Calculated properties

Sc₂Hf₃Ge₄ (space group Pnma)
functional: r2SCAN
remark: the magnetic order is undecided
largest atomic moment: 0.14 μB
magnetisation: 0.06 T
size of the spin polarisation at Fermi level: 8 %
lead of parallel spins over the best other order: 1 meV per magnetic atom

Ga₁₁O₁₅N (space group P1)
functional: HSE06
formation energy: -1.81 eV/atom

La₄CoNi(021) surface (space group P2₁/m), no spin
functional: r2SCAN
surface energy: 0.76 J/m2

bismuth telluride chloride (space group P6₃mc)
functional: r2SCAN+rVV10
bulk modulus: 23 GPa
experiment: bulk modulus 29 GPa (hexagonal layered low-pressure phase, high-pressure powder XRD)

Th₃Si₂(110) surface (space group P4/mbm)
functional: r2SCAN
surface energy: 1.54 J/m2

Fe₅Pd₄ (space group I4/mmm)
functional: r2SCAN
shear modulus: 46 GPa
Young's modulus: 128 GPa

Nd₂MgNi₂ (space group P4/mbm)
functional: r2SCAN, from the Fermi surface
mean plasma frequency: 3.23 eV

calcite-type scandium borate
functional: GW (G₀W₀@r2SCAN)
calculated band gap: 7.60 eV

Li₂Al₂CrSbO₈ (space group Cm)
functional: r2SCAN+U
shear modulus: 102 GPa
Young's modulus: 254 GPa

Ho₅S₇ (space group C2/m)
functional: r2SCAN
formation energy: -2.40 eV/atom

SiTeS (space group P2₁/c)
functional: perturbation theory (r2SCAN)
electronic permittivity, as AMSET was given it: 5.7

β-USi2 (space group P6/mmm)
functional: r2SCAN
bulk modulus: 104 GPa

Sr₅In₂Bi₆ (space group Pbam)
functional: r2SCAN+rVV10
ratio of the second-greatest to the greatest of the three principal plasma energies: 0.97
share of sunlight that a flat surface absorbs: 61 %
transmittance of daylight through a film 10 nm thick: 30 %
plasmonic quality −ε1/ε2 at 1550 nm: 0.00
reflectance at 1550 nm: 30 %
contrast of the reflectance between polarisations at 1550 nm: 8 points

Cu₂Se₃ (space group Fdd2)
functional: r2SCAN+rVV10
formation energy: -0.06 eV/atom

A15 Mo3Ge (space group Pm-3n)
functional: r2SCAN
resistivity at 300 K of a square wire 8 nm wide in r2SCAN, with any correction for spin-orbit coupling: 27.6 μΩ cm
Drude lifetime of the electrons at 300 K in r2SCAN, with any correction for spin-orbit coupling: 9.6 fs
phonon-limited resistivity at 77 K by Ziman's formula in r2SCAN, with any correction for spin-orbit coupling: 1.72 μΩ cm
plasma energy in r2SCAN, with any correction for spin-orbit coupling: 5.80 eV
rise of the phonon-limited resistivity with temperature at 300 K in r2SCAN, with any correction for spin-orbit coupling: 0.379 % per K
ratio of the highest to the lowest resistivity by direction in r2SCAN, with any correction for spin-orbit coupling: 1.00

CsGeB₃O₇ (space group Pna2₁)
functional: HSE06
calculated band gap: 6.72 eV
experiment: band gap 5.76 eV

Sr₄Nb₂O₉ (space group P6₃/m)
functional: r2SCANh
formation energy: -3.19 eV/atom

Cu₂VO₃(AsO₄) (space group Cc), temperature: 300
functional: Boltzmann equation in r2SCAN+U
mean width of the phonons, as a share of their frequency, at 300 K by the Boltzmann equation in r2SCAN+U: 7.04 %
share of the lattice thermal conductivity that is tunnelling between modes at 300 K by the Boltzmann equation in r2SCAN+U: 53.01 %

Sc5NbN4 (space group C2/m)
functional: anisotropic Eliashberg theory in r2SCAN
superconducting temperature by anisotropic Eliashberg theory in r2SCAN, with any correction for spin-orbit coupling: 0.1 K

Ba2InSbO6 (space group Fm-3m)
functional: a photodiode's simulation (drift-diffusion, with HSE06's gap and AMSET on r2SCAN's bands)
photodiode bandwidth: 6.29 GHz
bandwidth-efficiency product: 6.29 GHz
saturation current density: 556.3 A/cm²
quantum efficiency at 248 nm: 100 %

CdAlSbTe (space group Cc)
functional: HSEsol
static dielectric constant: 11.3

CoIn₈ (space group I422)
functional: r2SCAN
volume: 24.9 Å³/atom

padmaite (BiPdSe), (110) surface plane
functional: r2SCAN+rVV10
surface energy: 0.90 J/m2

CuFeV4O12 (space group C2)
functional: r2SCAN+U
density: 3.58 g/cm³
energy above competing phases: 19 meV/atom